rhombohedral MgSSeZn [#160]; PBEsol; unit-cell edge length a: 3.996 Å; lattice constant c: 19.54 Å; ρ: 3.700 g cm⁻³; average nearest-neighbor distance ⟨dNN⟩: 2.384 Å
tetragonal Al3Ba2In5 [#115], at p = 0.5 GPa; r2SCAN; unit-cell edge length a: 4.820 Å; lattice constant c: 11.71 Å; ρ: 5.675 g cm⁻³; average nearest-neighbor distance ⟨dNN⟩: 2.972 Å; d_min(Al–first shell): 2.724 Å; distance from aluminum to the furthest atom in its first coordination sphere: 2.793 Å
tetragonal Ni2Rh5 [#139], at p = 2 GPa; PBEsol; unit-cell edge length a: 2.651 Å; lattice constant c: 25.01 Å; ρ: 11.94 g cm⁻³; average nearest-neighbor distance ⟨dNN⟩: 2.553 Å
Lu2NbVO8 [C2], at 3 GPa; PBEsol; unit-cell edge length a: 6.961 Å; lattice parameter b: 10.75 Å; lattice constant c: 4.955 Å; ρ: 7.612 g cm⁻³; average nearest-neighbor distance ⟨dNN⟩: 1.871 Å; d_min(Lu–first shell): 2.213 Å
TaSbRh6 [P4/mmm], -2.4% uniaxial strain along [110]; r2SCAN; unit-cell edge length a: 3.852 Å; lattice constant c: 7.888 Å; ρ: 13.06 g cm⁻³; average nearest-neighbor distance ⟨dNN⟩: 2.687 Å; d_min(Rh–first shell): 2.687 Å; distance from rhodium to the furthest atom in its first coordination sphere: 2.806 Å
monoclinic Cd3Hg2Te6Zn [#8]; r2SCAN; unit-cell edge length a: 19.97 Å; lattice parameter b: 4.588 Å; lattice constant c: 9.195 Å; ρ: 6.357 g cm⁻³; average nearest-neighbor distance ⟨dNN⟩: 2.775 Å; β angle of the conventional unit cell: 103.3 degrees
CaAu4Sn [F-43m]; r2SCAN; unit-cell edge length a: 7.917 Å; ρ: 12.67 g cm⁻³; average nearest-neighbor distance ⟨dNN⟩: 2.959 Å
monoclinic Ge5Se5SnTe [#10], at p = 3 GPa; r2SCAN; unit-cell edge length a: 6.930 Å; lattice parameter b: 4.006 Å; lattice constant c: 9.801 Å; ρ: 6.129 g cm⁻³; average nearest-neighbor distance ⟨dNN⟩: 2.786 Å; d_min(Te–first shell): 2.867 Å
orthorhombic BiNbO4 [#36], uniaxial strain ∥ [100]: -1%; HSE06; unit-cell edge length a: 3.853 Å; lattice parameter b: 15.21 Å; lattice constant c: 5.692 Å; ρ: 7.283 g cm⁻³; average nearest-neighbor distance ⟨dNN⟩: 1.999 Å; d_min(Bi–first shell): 2.238 Å [experimental value: unstrained BiNbO4 (phase not stated): density = 7.297 g/cm³ (from XRD lattice parameters)]
monoclinic In4PbPd6Sn [#12], under biaxial strain of +0.5% in the (100) plane; r2SCAN; unit-cell edge length a: 13.98 Å; lattice parameter b: 4.670 Å; lattice constant c: 8.218 Å; ρ: 10.80 g cm⁻³; average nearest-neighbor distance ⟨dNN⟩: 2.793 Å; d_min(Pd–first shell): 2.730 Å
vacancy-ordered double perovskite Cl6Cs2Pt [#225]; PBEsol; unit-cell edge length a: 10.20 Å; ρ: 4.221 g cm⁻³; average nearest-neighbor distance ⟨dNN⟩: 2.609 Å; d_min(Pt–first shell): 2.323 Å; distance from platinum to the furthest atom in its first coordination sphere: 2.323 Å [experimental value: a = 10.19 Å (powder), density = 4.197 g/cm³]
orthorhombic C2H3N [#36], at p = 3 GPa; HSE06+D3; unit-cell edge length a: 5.578 Å; lattice parameter b: 4.950 Å; lattice constant c: 7.319 Å; ρ: 1.349 g cm⁻³; average nearest-neighbor distance ⟨dNN⟩: 1.110 Å